Computed values

Crystal & Symmetry & System & observed & Theory & Remark & Calculated bandgap energy [eV] \\
\hline
TaV2W2Mo & Amm2 & on the lattice of TaNb2W2Mo & - & r2SCAN+SOC & - & 0.0 \\
MnIrCoGe & F-43m & - & - & SCAN & - & 0.0 \\
CaPb3Te2Br4 & Pm & - & - & rVV10 & - & 2.0 \\
Si3Te4 & R-3m & - & - & r2SCAN+SOC & - & 0.0 \\
Sc2ZnO4 & R3m & - & - & SOGGA11 & - & 3.2 \\
Cs2SCl4IBr & I4mm & - & - & r²SCAN & - & 1.7 \\
La2LuY3Bi6 & C2/m & - & - & r2SCAN+SOC & - & 0.0 \\
BeZn3S4 & P-43m & - & - & mBJ & - & 4.3 \\
NaLiAu2Pb2Te4 & P2 & - & - & HSE & - & 1.3 \\
ZnLaNi2As2 & P-3m1 & on the lattice of MgLaNi2As2 & - & HSE & - & 0.0 \\
TaNbMoP3 & Cm & - & - & DFT-LDA & - & 0.0 \\
Ti & P6/mmm & +2.4% uniaxial strain along [1-100], other dimensions held & unstrained Ti (P63/mmc): band gap = 0 eV (a metal, no gap) & vdW-DF-cx & - & 0.0 \\
BeHg4Se5 & I-4 & - & - & r²SCAN & doubtful: the gap is so narrow that the bands may be crossed or inverted & 0.1 \\
PtNi3Ge2 & P4mm & - & - & PBEsol+SOC & - & 0.0 \\
Ba2CuO2F & R-3m & -1% biaxial strain in the (0001) plane & - & vdW-DF-cx & - & 2.3 \\
V3Au2 & I4/mmm & on the lattice of Ta3Au2 & - & GGA-PBEsol & - & 0.0 \\